Simulation summary

- trigonal Hf2Sn3S10 (P-3m1): r2SCAN+D3(BJ) formation energy -1.11 eV/atom
- cubic BaSrCrSnO6 (F-43m): GAM formation energy -1.90 eV/atom
- bcc elemental iron, +1% (110) biaxial strain: EAM (force field) V/N 11.8 Å³/atom [experimental value: unstrained Fe (Im-3m): volume = 11.78 Å³/atom (diffraction)]
- tetragonal Mn4Fe2Pd2CoNi3 (I4mm): r2SCAN meta-GGA D(E) averaged from about 0.4 eV below to about 0.4 eV above E_F 0.451 states/eV per atom, spin polarization around the Fermi energy -42.05 %, largest atomic spin magnetic moment 3.872 μ_B